tetragonal ordered Mg0.4Hg0.6S (space group I-4m2, No. 119) | WC | energy of formation -0.87 eV/atom
orthorhombic Mg3Cu2O5 (space group Immm, No. 71) | r2SCAN meta-GGA | energy of formation -1.81 eV/atom
trigonal BaGe2Te3 (space group P-3m1, No. 164) | PET-MAD-S 1.6 (machine-learned potential) | energy of formation -0.63 eV/atom
tetragonal TaIr3Al2 (space group P4/mmm, No. 123) | SG4 | energy of formation -0.86 eV/atom
rhombohedral LaMnP2 (space group R-3m, No. 166) | PET-OMat-S (machine-learned potential) | energy of formation -0.88 eV/atom
cubic VSi (space group P2_13, No. 198) | DFT (PBEsol) | energy of formation -0.52 eV/atom
monoclinic Mg2CdSn3O6 (space group Cm, No. 8) | MACE-MPA-0 (machine-learned potential) | energy of formation -1.74 eV/atom
monoclinic Sc6Zn6SnSi2 (space group C2/m, No. 12) | mBEEF (remark: doubtful: it includes the strain energy of another functional's geometry) | energy of formation -0.44 eV/atom
hexagonal CaRh3Sn2 (space group P6/mmm, No. 191) | DFT-LDA | energy of formation -0.55 eV/atom
Ta2Pt2GeSi (space group Pmc21) | HSE06 hybrid DFT | energy of formation -0.72 eV/atom
NaTl2TaSe4 (space group I-42m) | PET-OMat-S (machine-learned potential) | energy of formation -0.73 eV/atom
orthorhombic Zr3Co3Zn2Hg (space group Amm2, No. 38), ordering with Pm symmetry, 50% of pairs unlike | MACE-MPA-0 (machine-learned potential) | energy of formation -0.27 eV/atom
rhombohedral BaCa2Cu2In2 (space group R-3m, No. 166) | MACE-MPA-0 (machine-learned potential) (remark: doubtful: it relaxed to a cell whose proportions differ from the given one's by over 8%) | energy of formation -0.21 eV/atom
trigonal sodium hexafluorohafnate (space group P-31m, No. 162) | MS-B86bl | energy of formation -3.29 eV/atom
rhombohedral Ca4N2HBr (space group R-3m, No. 166) | PBEsol+D3 | energy of formation -1.54 eV/atom
orthorhombic KO2Cl (space group Cmcm, No. 63) | DFT-LDA | energy of formation -1.18 eV/atom
orthorhombic Cu2SnS2Te (space group Imm2, No. 44) | DFT (PBEsol) | energy of formation -0.26 eV/atom
rhombohedral HfSn5N8 (space group R-3m, No. 166) | DFT (PBEsol) | energy of formation -0.20 eV/atom
tetragonal Nb7Pt (space group I4/mmm, No. 139) | MACE-MPA-0 (machine-learned potential) | energy of formation -0.19 eV/atom
monoclinic ordered AlSnTe0.5Se0.5 (space group P2/m, No. 10) | SG4 (remark: doubtful: it includes the strain energy of another functional's geometry) | energy of formation -0.18 eV/atom
monoclinic ordered In0.5Ga0.5Se0.125S0.125Te0.75 (space group Pm, No. 6) | DFT (PBEsol) | energy of formation -0.29 eV/atom
hexagonal Mg3RuPd2Pb3 (space group P-62m, No. 189) | vdW-DF-cx (remark: doubtful: it includes the strain energy of another functional's geometry) | energy of formation -0.19 eV/atom
cubic bismuth monotelluride (space group F-43m, No. 216) | OFR2 | energy of formation 0.26 eV/atom; vs lab value: BiTe (P-3m1): formation enthalpy -34 kJ/mol (298 K, EMF of concentration cells)
cubic KVBr6 (space group F-43m, No. 216) | HSE06 hybrid DFT | energy of formation -1.04 eV/atom